trigonal ordered Sc0.5Al0.5N in P3m1, in the unit cell of GaAlN2 by LDA => direction-averaged optical dielectric constant 5.932, polarization-averaged long-wavelength refractive index 2.436, ne − no -0.035
zinc-blende CdS in F-43m, +3% biaxial strain in the (001) plane by PBE+D4 (remark: doubtful) => direction-averaged optical dielectric constant 6.343, polarization-averaged long-wavelength refractive index 2.518; vs measured: unstrained CdS (hawleyite, F-43m): refractive index = 2.5 (at 589 nm); unstrained CdS (zincblende, F-43m): electronic permittivity = 5.27
trigonal ordered CdS0.75Se0.25 in P3m1 by PBEsol (remark: doubtful) => direction-averaged optical dielectric constant 7.078, polarization-averaged long-wavelength refractive index 2.660; vs measured: CdS0.75Se0.25 (alloy, P63mc): refractive index = 2.32 (film, transmission)
trigonal Hf2Si3C5 in P3m1, biaxial ε∥ = +2%, (11-20) plane by PBEsol (remark: doubtful) => direction-averaged optical dielectric constant 11.08, polarization-averaged long-wavelength refractive index 3.329
tetragonal ordered In0.25Ga0.25Al0.5N in P-42m by PBE+D3(BJ) => direction-averaged optical dielectric constant 5.615, polarization-averaged long-wavelength refractive index 2.370
cubic NaSbF6 in Fm-3m by PBEsol => direction-averaged optical dielectric constant 1.759, polarization-averaged long-wavelength refractive index 1.326, ne − no 0.000, wavenumber of the lowest-lying optical phonon at the Brillouin zone centre (negative if imaginary) -26.15 1/cm
SiGe2N4 in I-42d, -1.5% biaxial strain in the (001) plane by PBEsol+D3(BJ) => direction-averaged optical dielectric constant 5.320, polarization-averaged long-wavelength refractive index 2.307, ne − no 0.021
trigonal ordered In0.75Al0.25N in P3m1, in the unit cell of Ga3AlN4 by PBEsol (remark: doubtful) => direction-averaged optical dielectric constant 6.907, polarization-averaged long-wavelength refractive index 2.628
rhombohedral Cs2O in R-3m, biaxial ε∥ = -3%, (0001) plane by LDA (remark: doubtful) => direction-averaged optical dielectric constant 4.941
hexagonal TiSi2C3 in P6_3mc by PBEsol (remark: doubtful) => direction-averaged optical dielectric constant 11.43, polarization-averaged long-wavelength refractive index 3.380
rhombohedral Li9P2N in R-3m, +3% biaxial strain in (10-10), no Poisson relaxation by PBEsol (remark: doubtful) => direction-averaged optical dielectric constant 5.727, polarization-averaged long-wavelength refractive index 2.393
SnGe2SiO8 in Pmmm, +1.5% biaxial strain in the (001) plane, other dimensions held by PBE (remark: doubtful) => direction-averaged optical dielectric constant 4.608, polarization-averaged long-wavelength refractive index 2.147